First-principles data

D022 tantalum trialuminide (I4/mmm), -1.5% (100) biaxial strain, out-of-plane dimension fixed by HSE → DOS near EF (about ±0.2 eV) 0.101 states/eV per atom, energy difference ΔE with respect to the unstrained lattice 7.890 meV/atom, average in-plane normal stress (+ tensile, − compressive) -5.586 GPa
NbRuMo4 (Cmm2) by GGA-PBEsol (remark: without LO-TO splitting) → highest Γ-point phonon frequency 258 cm⁻¹
La2Pt3Si (Pmm2) by HSE → volume per atom 22.3 A^3/atom
ordered Mo0.375W0.625 (Pmm2) by r²SCAN → volume per atom 16.0 A^3/atom
Ta2Se (P4/nmm) by r²SCAN+D3(BJ) → DOS near EF (about ±0.2 eV) 0.603 states/eV per atom
Mn6Mo2W (Fmmm) by PBEsol+DMFT → largest long-lived d-shell local moment in the paramagnetic state 2.190 μ_B, largest instantaneous d-shell moment m_inst 2.856 μ_B
ordered GaSb0.375As0.625 (I-4m2) by r²SCAN → volume per atom 25.0 A^3/atom
WMo2AlN4 (P3m1) by GGA-PBEsol → DOS near EF (about ±0.2 eV) 0.599 states/eV per atom
hexagonal InFeO3 (P63/mmc) by r²SCAN (remark: not the ground state) → net spin moment 1.00 μ_B/atom
CaZn2AlSi (Imm2) by PET-OMat-S (machine-learned potential) → heat of formation -0.33 eV per atom
8H-silicon carbide (P63mc), under 4 GPa pressure by GGA-PBEsol → volume per atom 10.2 A^3/atom; vs measured: SiC (8-layer polytype, P63mc) at ambient pressure: volume 10.34 Å³/atom (diffraction)
Zn5SSe2Te2 (R3m) by GGA-PBEsol → incompressibility 59 GPa